DFT results

Task: estimate the PBEsol+SOC result for nickel chlorostannate (space group R-3, no. 148).
Answer: largest spin moment on one atom 1.401 μB and largest orbital moment on one atom, in size 0.144 μB

Task: estimate the PBEsol result for strontium hexafluoroplumbate (space group R-3, no. 148).
Answer: shear modulus (Hill average) 18.86 GPa, Young's modulus (Hill average) 49.83 GPa, elastic constant C11 75.32 GPa, elastic constant C12 33.92 GPa and elastic constant C13 21.07 GPa

Task: estimate the GFN1-xTB (tight binding) result for ordered InP0.875As0.125 (space group Fmm2, no. 42).
Answer: volume 26.8 Å³/atom

Q: What does HSEsol give for FeSi-type PtAl (+1% strain applied along the [110] axis)?
A: The calculated band gap is 0.00 eV.
Experimentally, unstrained PtAl (cubic chiral B20 (FeSi type), P213) has a band gap of 0 eV (metallic, no gap).

Task: estimate the r2SCAN+D3(BJ) result for Se5 V2 (space group Pmmn, no. 59).
Answer: calculated band gap 0.33 eV

Q: What does HSE06 give for In1 Y1 Zn1 (space group P-62m, no. 189) (remark: doubtful: it includes the strain energy of another functional's geometry)?
A: The energy relative to the C2/m structure is 7.74 meV/atom.

Task: estimate the MACE-MPA-0 (machine-learned potential) result for Y5TiZn6 (space group Immm).
Answer: formation energy -0.29 eV/atom

Task: estimate the rMS-RPBEl result for TiPd2NiGe2 (space group P-4m2).
Answer: density of states within about 0.2 eV of the Fermi level 1.050 states/eV per atom